First-principles data

Within r²SCAN, fluorite-type CoSi2 in Fm-3m (-1.6% biaxial strain in the (001) plane) (remark: without LO-TO splitting) is found to have a maximum zone-center phonon frequency (no LO-TO splitting) of 360 cm-1.
A sheet of GeSe (+1.5% biaxial strain in its plane) was studied in GGA-PBEsol, where its calculated smallest valence-to-conduction band gap at the same k-point equals 0.988 eV.
Within PBE+D3(BJ), orthorhombic perovskite CdSnO3 is found to have a structural energy difference relative to the R32 form of -25.86 meV/atom.
zinc blende InSb (at 4 GPa) was studied in r²SCAN (remark: without LO-TO splitting), where its maximum zone-center phonon frequency (no LO-TO splitting) equals 193 cm-1. Measurements on InSb (zincblende, F-43m) at ambient pressure find a highest zone-centre phonon of 179.6 cm⁻¹ (300 K, polarized micro-Raman).
Within GGA-PBEsol, WOs2Al in Fm-3m is found to have a mean density of states in a window of roughly ±0.2 eV centred on E_F of 0.682 states/eV per atom and an average electron speed at the Fermi level of 3.431 10⁵ m/s.
PtAgNiAl in Pmmm was studied in r²SCAN, where its mean atomic volume equals 14 A^3/atom.
Within GGA-PBEsol, Zr2Ni in I4/mcm is found to have a lowest optical phonon frequency at Γ (imaginary shown as negative) of 125.5 cm-1.
A sheet of WMoS4 (-2% biaxial strain in its plane) was studied in GGA-PBE, where its calculated VBM–CBM gap equals 1.8 eV.